Calculated properties

compound & symmetry & system & method & result & experimental value \\
\hline
SnSiGe2 & C2/m, #12 & - & DFT-PBE & a 13.89 Å; b-axis length 4.166 Å; c-axis length 7.229 Å; theoretical density 4.709 g cm⁻³; average nearest-neighbor distance ⟨dNN⟩ 2.490 Å; lattice parameter β (conventional cell) 99.92 ° & - \\
Ti2CGe MAX phase & P63/mmc & Sc substituting for Ti, 1 in 16 & DFT-PBE & a 3.107 Å; c-axis length 13.04 Å; average of the 3 shortest interatomic distances from the doping site 2.234 Å; volume change per atom 1.307 % & - \\
wurtzite GaAs & P63mc & - & DFT-PBE & a 4.064 Å; c-axis length 6.699 Å & a = 3.989, c = 6.564 Å (powder) \\
zinc(II) oxide & I4/mmm, #139 & Fe_Zn defect, 25% Fe-doped, under -0.8% (001) epitaxial strain & DFT-PBEsol & a 2.998 Å; c-axis length 4.357 Å; average of the 6 shortest interatomic distances from the doping site 2.147 Å; volume change per atom 0.968 % & - \\
MgZnSSe & Pmm2 & Cu substituting for Zn, 1 in 8 & DFT-PBE & a 4.030 Å; b-axis length 4.055 Å; c-axis length 5.692 Å; average of the 4 shortest interatomic distances from the doping site 2.400 Å; volume change per atom -0.503 % & - \\
InGaAlAs3 & P3m1 & - & DFT-PBEsol & a 4.106 Å; c-axis length 10.09 Å; theoretical density 4.918 g cm⁻³; average nearest-neighbor distance ⟨dNN⟩ 2.481 Å; shortest interatomic contact 2.446 Å & - \\
ScPd5I2 & I4/mmm, #139 & - & PBE+D3(BJ) & a 4.046 Å; c-axis length 19.52 Å; theoretical density 8.633 g cm⁻³; average nearest-neighbor distance ⟨dNN⟩ 2.735 Å; average interlayer distance d 9.761 Å & - \\
BiSbSTe2 & R3m & - & PBE+D3(BJ) & a 4.197 Å; c-axis length 28.93 Å; theoretical density 6.978 g cm⁻³; average nearest-neighbor distance ⟨dNN⟩ 2.927 Å; average interlayer distance d 9.642 Å & - \\